DFT results

Q: What does DFT-PBE give for trigonal NiZnInSb (space group P3m1) (+1.5% biaxial strain in the (0001) plane)?
A: The unit-cell edge length a is 4.306 Å, the lattice constant c is 5.039 Å, the volumetric mass density is 7.402 g/cm3, the mean nearest-neighbour (NN) spacing is 2.605 Å, the distance from indium to the closest atom in its first coordination shell is 2.701 Å and the longest In–neighbour distance in the first coordination sphere is 2.885 Å.

Task: estimate the mBJ result for cubic CsRbCd2F6 (space group Fm-3m) (+2% uniaxial strain along [111], other dimensions held) (remark: doubtful).
Answer: m_h* (harmonic average over directions) 1.311 m₀

Task: estimate the DFT-PBE result for tetragonal PZT 50/50 (space group P4mm) (-0.5% uniaxial strain along [110]).
Answer: average volume per atom 14 Å³/atom

Q: What does MACE-MPA-0 (machine-learned potential) give for YOH (space group Fddd)?
A: The incompressibility is 106 GPa.

Task: estimate the DFT-r2SCAN result for MoReS4 (space group P-6m2).
Answer: N(E) within ~0.2 eV of E_F 0.394 states/eV per atom, spin polarization around the Fermi energy 62.60 % and largest single-site spin moment (m_max) 0.784 Bohr magnetons

Task: estimate the DFT-PBE result for orthorhombic Cr3CAs (space group Cmcm).
Answer: average volume per atom 11 Å³/atom

Q: What does DFT (LDA) give for tetragonal Ru2Ge3 (space group P-4c2) (+1.5% biaxial strain in the (001) plane) (remark: doubtful: the gap is so narrow that the bands may be inverted)?
A: The m_h* (harmonic average over directions) is 0.296 m₀.

Q: What does DFT-PBE give for trigonal ordered Ga0.5Al0.5P (space group P3m1) (at 1.5 GPa) (remark: without LO-TO splitting)?
A: The ω_max(Γ) is 435 cm^-1.

Task: estimate the GW (G0W0 from PBE) result for zinc-blende ZnS (space group F-43m) (+1% uniaxial strain along [111]).
Answer: theoretical lowest direct band-gap energy E_dir 3.289 eV
In the lab, unstrained ZnS (sphalerite, F-43m) shows a band gap of 3.7 eV (0 K).

Task: estimate the PW91 result for galena (PbS) (space group Fm-3m) (+1.6% uniaxial strain along [001]).
Answer: theoretical E_gap 0.5 eV
In experiments on unstrained PbS (Fm-3m), the band gap is 0.4 eV (298 K).

Task: estimate the DFT-PBEsol result for hexagonal zinc telluride (space group P63mc) (remark: without LO-TO splitting).
Answer: ω_max(Γ) 196 cm^-1
As measured, ZnTe (zinc blende, F-43m) has a highest zone-centre phonon of 177 cm⁻¹ (single crystal, 300 K, off-resonance Raman).

Q: What does DFT-r2SCAN give for orthorhombic AgCo3 (space group Pmmm)?
A: The N(E) within ~0.2 eV of E_F is 0.894 states/eV per atom, the average v_F is 3.457 10⁵ m/s, the spin polarization around the Fermi energy is -69.02 % and the largest single-site spin moment (m_max) is 1.933 Bohr magnetons.